| Compound | Symmetry | Case | experiment | Functional | Result |
|---|---|---|---|---|---|
| hexagonal close-packed Pd | - | - | - | revPBE | density of states within about 0.2 eV of the Fermi energy 2.274 states/eV per atom; average Fermi velocity 2.521 10⁵ m/s |
| BiSbAs2O10 | P-1 | +2% biaxial strain in the (100) plane, other dimensions held | - | PBE | CBM effective mass 0.73 mₑ |
| LiGaS$_2$ | Cm, no. 8 | - | LiGaS2 (orthorhombic Pna21): band gap 4.15 eV (single crystal, optical absorption) | PBE0@PBE | computed E$_g$ 2.49 eV |
| Sc$_3$PbC | Pm$\bar{3}$m, no. 221 | ε$_{biax}$ = -0.75% in the (001) plane | - | PET-MAD-S 1.6 (machine-learned potential) | energy difference ΔE with respect to the unstrained lattice 1.402 meV atom⁻¹; average in-plane stress (tensile positive) -1.665 GPa |
| TiZr$_2$NbSi$_4$ | Pmm2, no. 25 | - | - | PBEsol | calculated density 5.493 g/cm3; ⟨d$_{NN}$⟩ 2.613 Å; lattice constant a 3.682 Å; b lattice parameter 7.453 Å; unit-cell parameter c 4.798 Å; ⟨d$_{NN}$⟩ (Nb site, 10-fold coordination) 2.783 Å |
| CoFe$_2$CrO$_6$ | C2/m, no. 12 | - | - | PBE+U | highest spin magnetic moment among all atomic sites 4.240 μ_B |
| MgCdTe$_2$ | P3m1, no. 156 | +1.5% strain applied along the [11$\bar{2}$0] axis | - | LDA | computed E$_g$ 1.23 eV |
| Ta$_2$O$_5$ | Cmmm, no. 65 | +3% strain applied along the [001] axis | unstrained Ta2O5 (rhombic): density 8.2 g/cm³ | PBE | lattice constant a 3.860 Å; b lattice parameter 13.13 Å; unit-cell parameter c 4.006 Å; calculated density 7.229 g/cm3; ⟨d$_{NN}$⟩ 1.963 Å; shortest Ta–X distance (X in the first shell) 1.911 Å |